Formula & Symmetry & System & Theory & Remark & Result & lab value \\
\hline
Cl3 Cs1 Pb1 & No. 160 & +1% biaxial (0001) strain at constant perpendicular cell length & DFT (PBEsol) & - & average distance from each atom to its closest neighbor 3.044 Å; shortest Cs nearest-neighbour distance 3.922 Å; distance from cesium to the furthest atom in its first coordination sphere 4.044 Å & - \\
Al1 Lu1 Nb1 Ti1 & No. 25 & - & PET-MAD-S 1.6 (machine-learned potential) & - & volume per atom 19.4 A^3/atom & - \\
Pb1 Sc2 Te4 & - & two-dimensional structure & DFT (PBEsol) & - & average distance from each atom to its closest neighbor 2.936 Å; thickness excluding van der Waals radii 10.68 Å; unit-cell edge length a 4.194 Å; avg. NN distance at the Sc site (6 neighbors) 2.930 Å & - \\
In2 Sc2 Se1 Te5 & - & two-dimensional structure & hybrid DFT (HSE06) & doubtful: the step to a band edge, which was taken from another method's bands, may not hold here & computed direct gap E$_{g}$,dir 0.932 eV & - \\
Mg1 O1 P4 Sc4 & No. 215 & - & MACE-MPA-0 (machine-learned potential) & - & volume per atom 19.1 A^3/atom & - \\
cubic SrTiO$_{3}$ & No. 221 & [111] axis strained uniaxially by -2.4% & rigid-ion Morse (force field) & - & strain-induced change in total energy 6.754 meV atom⁻¹; longitudinal stress in uniaxial tension (+) or compression (−) -7.495 GPa & - \\
Zr2PtNi & Amm2 & +1.5% biaxial strain in the (001) plane & DFT (PBEsol) & - & volume per atom 17.8 A^3/atom & - \\
Co1 Fe1 Ni1 & No. 107 & - & MEAM (force field) & - & elastic stiffness c44 84.79 GPa; Poisson's ratio (Hill) 0.338; longitudinal wave speed c$_{L}$ in a polycrystal 5.821 km/s; S-wave velocity of the polycrystalline material 2.880 km/s; Debye temperature derived from elastic moduli 428.4 K & Co1 Fe1 Ni1 (alloy, Fm-3m): Poisson's ratio 0.34 (isotropic average from single-crystal sound velocities) \\
K2WTlF6 & Fm-3m & - & PET-MAD-S 1.6 (machine-learned potential) & - & ΔE$_{f}$ -2.29 eV/atom & - \\
KZnVF6 & Imma & - & DFT (r2SCAN) & - & maximum site-projected spin moment 1.860 μB & - \\
cubic CsPbBr$_{3}$ & No. 221 & [110] axis strained uniaxially by +1% & CHGNet 0.3.0 (machine-learned potential) & - & lowest ω$_{opt}$(Γ) (< 0 if imaginary) -27.14 1/cm & - \\
Al2 As3 Ga1 In1 Sb1 & No. 6 & at a pressure of 2 GPa & DFT-LDA & - & volume per atom 24.3 A^3/atom & - \\
Al2 Ga3 P5 & No. 160 & - & DFT (PBEsol) & - & ΔE$_{f}$ -0.48 eV/atom & - \\
B4 Co3 Ni5 & No. 38 & -3% (001) biaxial strain & PET-OMat-S (machine-learned potential) & - & volume per atom 8.4 A^3/atom & - \\
YGa2N3 & P3m1 & - & DFT-LDA & - & computed E$_{g}$ 1.40 eV & - \\
L11 NiCu & - & at a pressure of 4.5 GPa & EAM (force field) & without LO-TO splitting & ω$_{max}$(Γ) 302 1/cm & - \\
O4 Ti1 Zr1 & No. 51 & - & DFT (r2SCAN) & - & electron effective mass m* 0.78 m0 & - \\
Mo2SSe3 & - & sheet, +1% uniaxial strain in its plane, at right angles to a shortest lattice vector & Stillinger-Weber (force field) & - & strain-induced change in total energy 0.946 meV atom⁻¹; uniaxial stress (tension positive) 0.984 N/m & - \\
Cs2 F7 Mn2 Rb1 & No. 139 & - & PBE+U & - & net spin moment 0.00 μ_B/atom & - \\
Cs4 H4 Ni1 Pt1 & No. 123 & - & DFT (PBEsol) & - & ΔE$_{f}$ -0.15 eV/atom & - \\
Nb1 O8 Si2 Zr1 & No. 82 & - & PW91 & doubtful: it includes the strain energy of another functional's geometry & ΔE$_{f}$ -2.76 eV/atom & - \\
33R-SiC & - & [0001] axis strained uniaxially by +1.6% & DFT (PBEsol) & - & avg. transverse strain ε$_{T}$ -0.142 % & - \\
As2 Na1 Sn2 & No. 166 & [1$\bar{1}$00] axis strained uniaxially by +1.2% & PW91 & - & near-Fermi-level density of states (DOS, window half-width ≈ 0.2 eV) 0.310 states/eV per atom; strain-induced change in total energy 0.329 meV atom⁻¹; longitudinal stress in uniaxial tension (+) or compression (−) 0.328 GPa & - \\
Al2 O3 & No. 148 & - & DFT (PBEsol) & - & low-frequency dielectric constant 9.3 & Al2 O3 (α, R-3c): static permittivity 9.6 (at 1 MHz) \\
hcp Rh & P63/mmc & - & MACE-MPA-0 (machine-learned potential) & without LO-TO splitting & ω$_{max}$(Γ) 222 1/cm & - \\
Li2 Mn1 S4 Sn1 & No. 121 & - & DFT (PBE) & - & maximum site-projected spin moment 4.156 μB & - \\
ReO3-type WO$_{3}$ & - & +1.6% (110) biaxial strain & GW (G0W0@PBE) & - & computed direct gap E$_{g}$,dir 2.175 eV & unstrained WO3 (P21/c): smallest direct gap 3.5 eV (direct optical gap, photoelectrochemical) \\
S1 Se1 W1 & - & two-dimensional structure, -0.5% in-plane biaxial strain & MACE-MPA-0+D3(BJ) (machine-learned potential) & - & strain-induced change in total energy 0.673 meV atom⁻¹; average in-plane stress (tensile positive) -0.739 N/m & - \\
Ge1 Ni4 O8 V1 & No. 44 & - & PBE+U & - & volume per atom 10.4 A^3/atom & - \\
Ge2 Pb1 Si1 & No. 160 & -3% (11$\bar{2}$0) biaxial strain & PET-OMAD-S (machine-learned potential) & - & volume per atom 25.2 A^3/atom & - \\
Ru2CuAl6 & C2/m & - & DFT (PBE) & - & near-Fermi-level density of states (DOS, window half-width ≈ 0.2 eV) 0.222 states/eV per atom & - \\
Cd2 Mg1 Se3 & No. 156 & - & HSE06@PBE & - & computed E$_{g}$ 1.73 eV & - \\